With r²SCAN, we obtain for the rubidium protactinium sulfide RbPaS$_{3}$ (space group Cmcm) a formation enthalpy of -1.81 eV atom⁻¹.

With HSE06+D3, we obtain for diamminenickel(II) iodide (Ni(NH$_{3}$)$_{2}$I$_{2}$) (space group Imm2) a largest atomic magnetic moment of 1.57 Bohr magnetons, a J$_{s}$ of 0.00 T and an energy by which FM order is favored over the best competing order of -71 meV per magnetic atom.

With r²SCANh, we obtain for the barium neodymium zinc sulfide BaNd$_{2}$ZnS$_{5}$ (space group I4/mcm) a cell volume per atom of 23.6 Å³ per atom. In the lab, BaNd2ZnS5 (I4/mcm) shows a volume of 23.24 Å³/atom (diffraction).

Calculations on the radium iron oxide Ra$_{2}$FeO$_{4}$ (space group I4/mmm) with r²SCAN yield a formation enthalpy of -2.30 eV atom⁻¹.

Calculations on triclinic BC₂ClSr (space group P1) with r²SCAN yield a volumetric mass density of 2.98 g/cm^3, an energy above the convex hull of competing phases of 10 meV/atom and a cohesive energy of 5.97 eV atom⁻¹.

Calculations on Li$_{2}$Ca$_{2}$BN$_{3}$ (space group P6$_{3}$/mmc) with r²SCAN yield a formation enthalpy of -0.98 eV atom⁻¹.

With DD-r²SCANH with spin-orbit coupling, we obtain for beta-thallium tellurite a DD-r2SCANH minimum direct gap minus fundamental gap of 0.03 eV.

Calculations on the rubidium copper oxide RbCuO$_{2}$ (space group Cmcm) with r²SCAN yield a volumetric mass density of 3.87 g/cm^3, an energy above the convex hull of competing phases of -80 meV/atom and a cohesive energy of 3.72 eV atom⁻¹.

Calculations on TaNbO$_{4}$I$_{2}$ (space group P2$_{1}$/m) with r²SCAN yield a volumetric mass density of 6.20 g/cm^3.

Calculations on monoclinic AuFe₂KTe₄ (space group P2) with r²SCAN+rVV10 yield a theoretical minimum direct energy gap of 0.68 eV.

With r²SCAN, we obtain for the lanthanum cerium arsenide LaCeAs (space group I4/mmm) a volumetric mass density of 7.21 g/cm^3, an energy above the convex hull of competing phases of 25 meV/atom, a cohesive energy of 4.79 eV atom⁻¹ and a DOS at the Fermi level of 0.94 per eV per atom.

With r²SCAN+U, we obtain for the nickel tantalum oxide NiTaO$_{4}$ (space group P2$_{1}$/c) a formation enthalpy of -2.19 eV atom⁻¹.